First-principles data

* TiCo$_{4}$Ge$_{3}$ [I4/mmm], -2.4% biaxial strain in the (001) plane: GGA-PBEsol V/N 12 A^3/atom
* Ru$_{3}$NiGa$_{2}$ [P$\bar{3}$m1]: r²SCAN DOS within ~0.2 eV of E$_{F}$ 0.860 states/eV per atom
* AuAsS [Pca2$_{1}$], +3% biaxial strain in the (001) plane, other dimensions held: HSE06+D3 average nearest-neighbor distance 2.315 angstrom, shortest As–X distance (X in the first shell) 2.263 angstrom, maximum first-shell bond length around arsenic 2.489 angstrom
* Mn$_{3}$Co$_{2}$IrSi$_{6}$ [C2/m]: r²SCAN θ$_{D}$ from elastic constants 531.4 K
* B2 TiRu [Pm-3m]: HSE enthalpy of formation -1.0 eV/atom; vs lab value: formation enthalpy = -154 kJ/mol (calorimetry)
* BaSeCl [C2/m]: SevenNet-l3i5 (machine-learned potential) VRH shear modulus G 7.71 GPa, modulus of elasticity (Hill average) 20.90 GPa, Poisson's ratio (Hill) 0.355, polycrystalline longitudinal sound velocity 2.854 km s⁻¹, polycrystalline transverse sound velocity 1.354 km s⁻¹, θ$_{D}$ from elastic constants 141.2 K
* HfTiP [P$\bar{6}$2m]: PBEsol+SOC DOS within ~0.2 eV of E$_{F}$ 0.893 states/eV per atom
* Al6Se5S [P3m1]: rev-vdW-DF2 computed smallest direct gap 1.956 eV